Q: What does LDA give for CsCl-type nickel monoaluminide (under uniaxial strain of +1% in the [111] direction)?
A: The D(E) averaged from about 0.2 eV below to about 0.2 eV above EF is 0.396 states/eV per atom, the mean Fermi speed is 7.230 10⁵ m/s, the strain energy per atom is 1.280 meV per atom and the applied uniaxial stress (σ > 0 for tension) is 3.546 GPa.

Q: What does LDA give for C54 TiGe2 (space group Fddd)?
A: The D(E) averaged from about 0.2 eV below to about 0.2 eV above EF is 0.372 states/eV per atom.

Q: What does LDA give for PdZnAl6 (space group Pmmm, #47) (under uniaxial strain of -3% in the [100] direction)?
A: The D(E) averaged from about 0.2 eV below to about 0.2 eV above EF is 0.327 states/eV per atom.

Q: What does GGA-PBEsol give for In4PO4I (space group C2/m, #12) (uniaxial strain ∥ [100]: +3%, transverse dimensions constant)?
A: The D(E) averaged from about 0.2 eV below to about 0.2 eV above EF is 0.353 states/eV per atom, the strain energy per atom is 5.459 meV per atom and the applied uniaxial stress (σ > 0 for tension) is 2.994 GPa.

Q: What does GGA-PBE give for AuCo4In3 (space group P-6m2) (at 2.5 GPa)?
A: The D(E) averaged from about 0.2 eV below to about 0.2 eV above EF is 1.019 states/eV per atom, the spin polarisation in the vicinity of the Fermi level is -64.13 % and the highest spin magnetic moment among all atomic sites is 1.857 Bohr magnetons.

Q: What does GGA-PBE give for Ba2CoWO6 (space group Fm-3m, #225) (biaxially strained by -0.75% in the (001) plane)?
A: The D(E) averaged from about 0.2 eV below to about 0.2 eV above EF is 0.453 states/eV per atom, the spin polarisation in the vicinity of the Fermi level is -99.97 % and the highest spin magnetic moment among all atomic sites is 2.565 Bohr magnetons.
In experiments on Ba2CoWO6 (Fm-3m), the ordered moment is 2 μB (for Co, at 2 K, by neutron diffraction, on a powder).

Task: estimate the PBE+D3(BJ) result for TaTiS2Se2 (space group P-6m2, #187).
Answer: D(E) averaged from about 0.2 eV below to about 0.2 eV above EF 0.481 states/eV per atom

Task: estimate the LDA result for TaWCSi (space group R3m, #160) (biaxially strained by -1% in the (0001) plane).
Answer: D(E) averaged from about 0.2 eV below to about 0.2 eV above EF 0.730 states/eV per atom and mean Fermi speed 4.155 10⁵ m/s